Computed values

[MACE-MPA-0 (machine-learned potential)] Mn₃InC (space group Pm3̄m): volume per atom = 13 Å3/atom
[PBE+D3(BJ)] tetradymite-type Sb₂SeTe₂, +1.6% (0001) biaxial strain (remark: without LO-TO splitting): highest Γ-point phonon frequency = 174 1/cm [observed: unstrained Sb2SeTe2 (rhombohedral tetradymite-type, R-3m): highest zone-centre phonon 168 cm⁻¹ (300 K, polarised micro-Raman)]
[MACE-MPA-0 (machine-learned potential)] Pt₂AgIn (space group P4/mmm): bulk modulus B = 147 GPa
[SCAN] wurtzite AlSb (space group P63mc), +3% shear strain between [11-20] and [0001]: strain energy E_s = 2.141 meV per atom, τ = 0.776 GPa
[r2SCAN] WMo₂N₃ (space group Cmc2₁), (001) plane strained biaxially by +1.5%, remaining dimensions unchanged: mean nearest-neighbour distance = 2.181 Å, minimum first-shell coordination distance d_min of Mo = 2.188 Å, distance from molybdenum to the furthest atom in its first coordination sphere = 2.224 Å
[PBE+U] Cs₂Mn₂O₃ (space group P2₁/c): magnetic moment per atom = 0.0 μ_B/atom
[HSE06] InAlCuO4 (space group R3m): magnetic moment per atom = 0.1 μ_B/atom
[PBEsol] Al2GeSiO7 (space group Cm) (remark: doubtful): orientationally averaged effective hole mass (harmonic average) = 1.880 m_e